[DFT (PBE)] Dy4 Ga5 Mn2 in P2/m: heat of formation = -0.35 eV per atom
[vdW-DF-C09] CsCl-type MgRh: cell volume per atom = 14.9 Å^3/atom; vs expt.: volume 14.88 Å³/atom (diffraction)
[DFT (PBE)] fluorite MgF2 in Fm-3m: calculated minimum direct band gap = 6.843 eV; vs expt.: MgF2 (P42/mnm): optical gap 11.8 eV (single crystal)
[DFT (PBEsol)] N3 P1 W1 in Amm2, (010) biaxial strain, ε_∥ = +2%, ε_⊥ = 0 (remark: doubtful): electronic density of states near the Fermi level (within about 0.2 eV) = 0.126 states/eV per atom
[DFT-LDA] B2 RuAl in Pm-3m, -4.5% uniaxial strain along [001]: electronic density of states near the Fermi level (within about 0.2 eV) = 0.726 states/eV per atom, average electron speed at the Fermi level = 5.909 10⁵ m/s, strain energy per atom = 22.45 meV atom⁻¹, uniaxial stress (tension positive) = -12.98 GPa
[DFT (PBEsol)] HfZr3O8 in P-4m2, -1.6% uniaxial strain along [001]: calculated E_gap = 3.90 eV
[MACE-MPA-0 (machine-learned potential)] ordered Sn0.2Ge0.8Te in I4/mmm: heat of formation = -0.13 eV per atom
[DFT (PBEsol)] MoFeB2 in Pmc21, +1% biaxial strain in the (100) plane: net magnetic moment μ = 0.36 μB per atom